Computed values

## rhombohedral BiI3 (space group R-3, #148)
HSE06, corrected for spin-orbit coupling results
calculated minimum direct energy gap: 2.17 eV
experiment: smallest direct gap = 1.96 eV (single crystal, spectroscopic ellipsometry)

## Bi2Hg3S2Cl8 (space group C2/m, #12), on the r2SCAN+rVV10 structure
G0W0@PBE results
calculated band gap E_g: 4.33 eV
experiment: optical gap = 3.26 eV (at an unstated temperature, by optical measurement)

## cubic Cs2AgBiCl6, on the r2SCAN+rVV10 structure
r2SCANh results
calculated minimum direct energy gap: 3.83 eV

## Ba3InS4Cl (space group I4/mcm, #140)
HSE06+D3 results
calculated band gap E_g: 3.84 eV

## TiAu2 (space group I4/mmm, #139)
OFR2 results
average volume per atom: 16.6 Å³ per atom
experiment: volume = 16.74 Å³/atom (diffraction)

## monoclinic CuF2 (space group P21/c)
vdW-DF3-opt2 results
remark: in its own antiferromagnetic order
net magnetic moment μ: 0.00 Bohr magnetons per atom

## C15 ZrV2 (space group Fd-3m)
BLYP results
longitudinal acoustic velocity (v_L): 4.77 km s⁻¹
S-wave velocity V_S: 1.13 km s⁻¹
Debye temperature: 148 K
experiment: Debye temperature = 219 K (Laves phase, calorimetric)

## Tl6SeI4 (space group P4/mnc)
RPBE results
remark: it relaxed far from the starting structure
enthalpy of formation: -0.66 eV/atom
experiment: formation enthalpy = -609.7 kJ/mol (298 K, EMF)

## AlB2-type UB2
PET-OMATPES (a learned potential that was trained on r2SCAN), at its own relaxed structure and not DFT's results
enthalpy of formation: -0.60 eV/atom
experiment: formation enthalpy = -39.3 kcal/mol (298 K)

## Cr2SiO4 (space group Fddd, #70)
vdW-DF2 results
remark: in its own antiferromagnetic order
net magnetic moment μ: 0.00 Bohr magnetons per atom

## Pb2Nb2O3(SeO3)4 (space group C2/c)
BEEF-vdW results
average volume per atom: 16.8 Å³ per atom
experiment: volume = 15.45 Å³/atom (293 K, diffraction)

## PrScO3 (space group Pnma), on the r2SCAN structure
PBE0 results
remark: 4f levels left out
calculated band gap E_g: 6.84 eV
experiment: band gap = 4.74 eV